- Al2 N6 Sc1 Y3 (space group C2/m, no. 12): HSE06 hybrid DFT enthalpy of formation -1.47 eV/atom
- Co1 Pt1 (space group P-3m1, no. 164): BEEF-vdW (remark: doubtful: it includes the strain energy of another functional's geometry) enthalpy of formation 0.01 eV/atom [measured: Co1 Pt1 (P4/mmm): formation enthalpy -25 kJ/mol (thermochemical compilation)]
- ordered Ta₁.₅Nb₀.₅NiSi₂ (space group Cm, no. 8): DFT-LDA (remark: doubtful: it includes the strain energy of another functional's geometry) enthalpy of formation -0.73 eV/atom
- ordered Sr₀.₈Ca₀.₂O (space group I4/m, no. 87): vdW-DF (remark: doubtful: it includes the strain energy of another functional's geometry) enthalpy of formation -3.10 eV/atom
- Ge2 La1 Mg1 Pd2 (space group P-3m1, no. 164): r2SCAN meta-GGA enthalpy of formation -0.82 eV/atom
- F2 Fe1 (space group C2/m, no. 12): HSE06 hybrid DFT (remark: not the ground state; doubtful: it includes the strain energy of another functional's geometry) enthalpy of formation -2.48 eV/atom [measured: F2 Fe1 (P42/mnm): formation enthalpy -702.9 kJ/mol (298 K)]
- Ir2NiCu2Al5 (space group Amm2): r2SCAN+rVV10 (remark: doubtful: it includes the strain energy of another functional's geometry) enthalpy of formation -0.63 eV/atom
- Au3 In3 S3 Se2 Te1 (space group Cm, no. 8): GAM (remark: doubtful: this method may have relaxed the cell to another structure than the given one) enthalpy of formation -0.17 eV/atom
- N2 V1 Zr2 (space group C2/m, no. 12): DFT-LDA (remark: doubtful: it includes the strain energy of another functional's geometry) enthalpy of formation -1.88 eV/atom
- SrPtZn (space group Pnma): DFT-LDA (remark: doubtful: it includes the strain energy of another functional's geometry) enthalpy of formation -0.67 eV/atom
- Au8AgZn6 (space group R-3): PET-OMat-S (machine-learned potential) enthalpy of formation -0.15 eV/atom
- ordered Hf₀.₂Ti₀.₈S₀.₈Se₁.₂ (space group P3m1, no. 156): DFT-LDA (remark: doubtful: it includes the strain energy of another functional's geometry) enthalpy of formation -1.29 eV/atom
- Co2 Cu1 Ru1 (space group I-4m2, no. 119): HSE06 hybrid DFT (remark: doubtful: it includes the strain energy of another functional's geometry) enthalpy of formation -0.03 eV/atom
- Ag1 As2 Na5 S8 (space group Pm, no. 6): r2SCAN meta-GGA enthalpy of formation -0.76 eV/atom
- Nb1 S2 (space group R-3m, no. 166), freestanding sheet, 1-layer-thick film: DFT-LDA (remark: doubtful: it includes the strain energy of another functional's geometry) enthalpy of formation -1.14 eV/atom
- Pd2 Pt1 Sn2 (space group Cmc2₁, no. 36): r2SCAN-L (remark: doubtful: it includes the strain energy of another functional's geometry) enthalpy of formation -0.44 eV/atom
- Al1 Pd2 (space group I4/mmm, no. 139): DFT-LDA (remark: doubtful: it includes the strain energy of another functional's geometry) enthalpy of formation -0.80 eV/atom
- Hf3TiSe8 (space group P-3m1): optPBE-vdW enthalpy of formation -1.31 eV/atom
- Al1 As2 B3 P2 (space group P3m1, no. 156): HSE06 hybrid DFT (remark: doubtful: it includes the strain energy of another functional's geometry) enthalpy of formation -0.15 eV/atom
- Ag2 Co2 Cu3 (space group C2/m, no. 12): GGA-PBEsol enthalpy of formation 0.22 eV/atom
- ordered MgSe₀.₅Te₀.₅ (space group R-3m, no. 166): DFT-LDA enthalpy of formation -1.08 eV/atom
- Al3 As5 B2 (space group Imm2, no. 44): PET-OMat-S+D3(BJ) (machine-learned potential) enthalpy of formation -0.11 eV/atom
- Pb2 S1 Se1 Sn1 Te1 (space group Cm, no. 8): r2SCAN meta-GGA (remark: doubtful: it includes the strain energy of another functional's geometry) enthalpy of formation -0.50 eV/atom
- hexagonal perovskite Ba₃CaRu₂O₉: GGA-PBEsol (remark: not the ground state) enthalpy of formation -2.19 eV/atom